First-principles data

Task: estimate the MACE-MPA-0 (machine-learned potential) result for Ti₂Ni intermetallic [I4/mmm] (on the lattice of Ti2Pd).
Answer: lowest optical phonon frequency at Γ (imaginary shown as negative) 123.2 cm-1

Task: estimate the r2SCAN meta-GGA result for CaMgSb (calcium magnesium antimonide) [I4/mmm].
Answer: bulk modulus B 46 GPa

Q: What does r2SCAN meta-GGA give for Ni₂AgCuIn₂ intermetallic [P3m1] (-2% biaxial strain in the (11-20) plane) (remark: without LO-TO splitting)?
A: The top zone-centre optical mode is 225 cm-1.

Task: estimate the GGA-PBEsol result for FeCoSn₃Si (iron cobalt tin silicide) [C2].
Answer: ν_VRH 0.266, longitudinal sound speed in the polycrystalline material 4.970 km s⁻¹, transverse acoustic velocity vT in polycrystalline form 2.806 km s⁻¹ and ΘD (elastic) 365.8 K

Q: What does GGA-PBEsol give for ScNaSe₂ (scandium sodium selenide) [R3m] (on the lattice of ScAgSe2) (remark: without LO-TO splitting)?
A: The top zone-centre optical mode is 325 cm-1.

Task: estimate the PBE0-1/3 result for Zn5S4Te [I-4m2].
Answer: lowest optical phonon frequency at Γ (imaginary shown as negative) 53.21 cm-1

Task: estimate the evGW@r2SCAN result for Bi2SO6 [Ccce].
Answer: computed VBM–CBM gap 4.03 eV

Q: What does r2SCAN meta-GGA give for NaAlVO₄ (sodium aluminum vanadium oxide) [I4̄]?
A: The cell volume per atom is 14.4 Å3/atom.

Task: estimate the GGA-PBEsol result for CdTiWO₆ (cadmium titanium tungsten oxide) [P312].
Answer: ΘD (elastic) 405.1 K

Q: What does HSE06 hybrid DFT give for FeGa₂ intermetallic [Fddd]?
A: The harmonic mean of the directional hole effective masses is 0.208 m_e.

Q: What does PET-OMAD-S (machine-learned potential) give for Cu₂Al intermetallic [P2₁/m]?
A: The formation enthalpy is -0.18 eV atom⁻¹.
Experimentally, Cu2Al (phase not stated) has a formation enthalpy of -16.5 kcal/mol (298 K).

Task: estimate the SevenNet-l3i5+D3(BJ) (machine-learned potential) result for Rb₂CaZnF₆ (rubidium calcium zinc fluoride) [Fm3̄m].
Answer: isotropic shear modulus μ (Hill approximation) 30.42 GPa, isotropic Young's modulus in the Voigt–Reuss–Hill (VRH) scheme 78.10 GPa, second-order elastic constant C11 110.0 GPa, second-order elastic constant C12 35.27 GPa, second-order elastic constant C44 26.50 GPa and ν_VRH 0.284

Q: What does r2SCAN meta-GGA give for Al₄GaBN₆ [Cm] (remark: without LO-TO splitting)?
A: The top zone-centre optical mode is 969 cm-1.

Q: What does PET-OMat-S (machine-learned potential) give for SrPb₂Bi intermetallic [P4/mmm] (+1.6% biaxial strain in the (110) plane, other dimensions held)?
A: The energy difference ΔE with respect to the unstrained lattice is 3.975 meV atom⁻¹ and the half-trace of the in-plane stress tensor (compression negative) is 1.156 GPa.

Q: What does r2SCAN meta-GGA give for TaV4Mo3 [P4/mmm]?
A: The ρ(300 K) is 14.7 micro-ohm cm.

Q: What does rev-vdW-DF2 give for AlTe (aluminum telluride) [R3̄m]?
A: The cell volume per atom is 31.5 Å3/atom.

Q: What does r2SCAN meta-GGA give for PtAu₂Cu intermetallic [Cmmm]?
A: The density of electronic states g(E) within roughly 0.2 eV on either side of the Fermi level is 0.304 states/eV per atom, the average Fermi velocity is 8.466 10⁵ m/s, the unscreened plasma energy averaged over polarisation directions is 6.738 eV and the ⟨ρλ⟩ (orientational average) is 10.54 10⁻¹⁶ Ω m².

Task: estimate the PET-MAD-S 1.6 (machine-learned potential) result for ZrTa₂AsP₂ [Amm2].
Answer: cell volume per atom 17.2 Å3/atom

Q: What does r2SCAN meta-GGA give for WCu₄Al intermetallic [Cmmm]?
A: The density of electronic states g(E) within roughly 0.2 eV on either side of the Fermi level is 0.494 states/eV per atom, the unscreened plasma energy averaged over polarisation directions is 4.505 eV and the ⟨ρλ⟩ (orientational average) is 11.34 10⁻¹⁶ Ω m².

Task: estimate the rVV10 result for VClBr3 [Pmn21] (at 3 GPa).
Answer: computed VBM–CBM gap 0.00 eV

Q: What does GGA-PBEsol give for CoNi₂Pt₃Cu₆ intermetallic [C2/m]?
A: The bulk modulus B is 211 GPa.

Task: estimate the HSE06 hybrid DFT result for MgCd₄S₅ (magnesium cadmium sulfide) [R3m] (-1.2% biaxial strain in the (11-20) plane).
Answer: lowest optical phonon frequency at Γ (imaginary shown as negative) 30.79 cm-1

Task: estimate the r2SCAN0 result for SrZrN₂ (strontium zirconium nitride) [R3̄m] (+2.4% biaxial strain in the (0001) plane).
Answer: computed VBM–CBM gap 2.18 eV

Q: What does HSE12s give for Hf₂ZrN (hafnium zirconium nitride) [C2]?
A: The computed VBM–CBM gap is 0.00 eV.

Q: What does GGA-PBEsol give for YPt2Pd [P4/mmm]?
A: The ρ(300 K) is 13.5 micro-ohm cm.

Task: estimate the rVV10 result for Ag₂ZrCl₆ (silver zirconium chloride) [R3̄] (+1% biaxial strain in the (0001) plane).
Answer: lowest optical phonon frequency at Γ (imaginary shown as negative) 24.96 cm-1

Q: What does r2SCAN meta-GGA give for TaNO [C2/m] (-3% uniaxial strain along [001])?
A: The static εr is 37.3.

Q: What does GGA-PBEsol give for W₂ZnSe₄ (tungsten zinc selenide) [Fd3̄m]?
A: The computed VBM–CBM gap is 0.00 eV.

Task: estimate the PET-OMat-S (machine-learned potential) result for wurtzite ZnSe.
Answer: cell volume per atom 23.6 Å3/atom
In the lab, ZnSe (P63mc) shows a volume of 22.39 Å³/atom (diffraction).

Task: estimate the r2SCAN meta-GGA result for Zn₃CaBa₂O₃S₃ [R3] (-4.5% biaxial strain in the (0001) plane, other dimensions held).
Answer: average nearest-neighbor distance ⟨dNN⟩ 2.109 Å, shortest bond length from Ba to its first coordination sphere 2.452 Å and longest Ba bond length in the first coordination shell 2.462 Å

Task: estimate the r2SCAN meta-GGA result for InAlN2 [R-3m] (+2.4% biaxial strain in the (0001) plane) (remark: doubtful).
Answer: directionally averaged lattice thermal conductivity κL at room temperature 7.738 W m⁻¹ K⁻¹, κL perpendicular to c at room temperature 6.867 W m⁻¹ K⁻¹, phonon thermal conductivity along the c-axis at room temperature 9.481 W m⁻¹ K⁻¹ and average lattice thermal conductivity of the isotopically pure crystal at room temperature 7.742 W m⁻¹ K⁻¹

Q: What does GGA-PBEsol give for SrTiF₆ (strontium titanium fluoride) [R3̄m]?
A: The static εr is 20.9.